Simulation summary

Within HSE06@PBE, fluorite-type BaF2 is found to have a computed smallest direct gap of 8.987 eV. When it is measured, the smallest direct gap is 11.0 eV (fluorite, single crystal, Γ15-Γ1 interband transition, above exciton peak, reflection spectra).
Within PBE+SOC, CsAu (space group Pm-3m, no. 221) (+2.4% (110) biaxial strain, out-of-plane dimension fixed) is found to have a computed smallest direct gap of 1.101 eV.
hexagonal diamond Si (+1.5% strain along [11-20], no Poisson relaxation) was studied in DFT-HSE06, where its computed smallest direct gap equals 1.524 eV. When unstrained Si (diamond, Fd-3m) is measured, the smallest direct gap is 3.4 eV (approximate).
AlBN2 (space group P3m1, no. 156) (-0.75% uniaxial deformation along [1-100]) was studied in HSE06@PBE, where its computed smallest direct gap equals 6.558 eV.
AlBNAs (space group R3m, no. 160) (-1% uniaxial deformation along [0001]) was studied in DFT-HSE06, where its computed smallest direct gap equals 1.596 eV.
3R-CuInO2 (3 GPa) was studied in DFT-PBEsol, where its computed smallest direct gap equals 0.772 eV.
LaBr3 (space group P63/m) (on the lattice of LaCl3) was studied in HSE06@PBE, where its computed smallest direct gap equals 4.741 eV. In experiments on LaBr3 (hexagonal, P63/m), the band gap is 5.6 eV (single crystal, Ce-doped).
Within WC, Cd2MgS2Se (space group I-4m2, no. 119) is found to have a computed smallest direct gap of 1.256 eV.
Within GW (G0W0@PBE), zinc-blende ZnSe (space group F-43m, no. 216) (under biaxial strain of -1% in the (001) plane) is found to have a computed smallest direct gap of 2.398 eV. In the lab, unstrained ZnSe (F-43m) shows a band gap of 2.7 eV (bulk).
Within DFT-PBEsol, InAlP2 (space group P3m1, no. 156) is found to have a computed smallest direct gap of 1.545 eV. As measured, Al0.5In0.5P (alloy, F-43m) has a smallest direct gap of 2.61 eV (film, 6e+17 carriers per cm³, p-type cladding layer in laser structure, photoreflectance).
antifluorite Rb2Se was studied in DFT-HSE06, where its computed smallest direct gap equals 3.072 eV.
ZrPtGe (space group F-43m) was studied in GW (G0W0@PBE), where its computed smallest direct gap equals 2.431 eV.
Within DFT-HSE06, layered LiCoO2 (space group R-3m) is found to have a computed smallest direct gap of 4.335 eV.
Within WC, CsK2Bi (space group Fm-3m, no. 225) (in the CsK2Sb lattice) is found to have a computed smallest direct gap of 0.671 eV.
Within GW (G0W0@PBEsol), rorisite (CaFCl) (space group P4/nmm) (at 4 GPa) is found to have a computed smallest direct gap of 8.683 eV.
Within B3LYP, antifluorite Na2S (space group Fm-3m) (at 4 GPa) is found to have a computed smallest direct gap of 4.408 eV.
cubic AlP (4.5 GPa) was studied in DFT-PBEsol, where its computed smallest direct gap equals 3.529 eV. Experiment gives AlP (zincblende, F-43m) at ambient pressure a smallest direct gap of 3.62 eV (300 K, excitonic gap, photoluminescence).
GaAlN2 (space group R-3m, no. 166) was studied in DFT-PBEsol, where its computed smallest direct gap equals 2.789 eV.
w-AlN (+2.4% strain along [1-100], no Poisson relaxation) was studied in DFT-PBE, where its computed smallest direct gap equals 3.737 eV. Experimentally, unstrained AlN (2H, P63mc) has a band gap of 6.2 eV (direct).
zinc-blende GaAs was studied in DFT-PBEsol, where its computed smallest direct gap equals 0.428 eV. Experimentally, it has a band gap of 1.42 eV (zincblende, 300 K, spectroscopic ellipsometry).
Within PBE+D3, K2HgO2 (space group I4/mmm, no. 139) is found to have a computed smallest direct gap of 2.212 eV.
Within DFT-PBEsol, ZrO2 (space group P42/nmc) (+2% uniaxial strain along [110]) is found to have a computed smallest direct gap of 3.920 eV. Experiment gives ZrO2 (tetragonal, P42/nmc) a smallest direct gap of 5.87 eV (film, nanostructure, 5 nm layers in Al2O3 nanolaminate, Al2O3 absorption subtracted, optical transmission and reflection).
rock-salt SrSe (space group Fm-3m) (+2.25% shear strain between [001] and [110]) was studied in DFT-PBE, where its computed smallest direct gap equals 2.679 eV. As measured, unstrained SrSe (NaCl structure, Fm-3m) has a smallest direct gap of 4.47 eV (2 K, at X).
Within DFT (LDA), SnSiO4 (space group Cmmm, no. 65) is found to have a computed smallest direct gap of 2.096 eV.